Simulation summary

1. Co1 F6 Na1 Ni1 (Pc, #7): DFT-r2SCAN formation energy per atom -2.4 eV/atom
2. Al2 Ge2 Sr1 (P3̄m1, #164): r²SCANh formation energy per atom -0.5 eV/atom
3. Pa3Os2RhP3 (P-6m2): DFT-r2SCAN formation energy per atom -1.1 eV/atom
4. Cu2 Eu1 O4 Tl1 (P2/m, #10): DFT-r2SCAN formation energy per atom -1.4 eV/atom
5. Co2 O5 Sr2 (Pmc2₁, #26): r²SCAN+U formation energy per atom -2.1 eV/atom
6. In3 Ni2 (P3̄m1, #164): DFT-PBE formation energy per atom -0.2 eV/atom; vs experiment: formation enthalpy = -103.6 kJ/mol (298.15 K, experimental value quoted from Schmid)
7. Rh2 Sc6 Y1 (C2/c, #15): DFT-PBE formation energy per atom -0.5 eV/atom
8. Ca5 Mn2 O7 (R3̄m, #166): r²SCAN+U formation energy per atom -2.9 eV/atom
9. Bi3 K3 O8 (P3̄, #147): r²SCAN+D3 formation energy per atom -1.2 eV/atom
10. KCuHfSe3 (Cmcm): DFT-PBE formation energy per atom -1.1 eV/atom
11. As2 Cr1 Mn1 (P2₁/m, #11): DFT-PBE formation energy per atom -0.2 eV/atom
12. Co6 Ga2 Nb3 Si1 (Immm, #71): DFT-r2SCAN formation energy per atom -0.4 eV/atom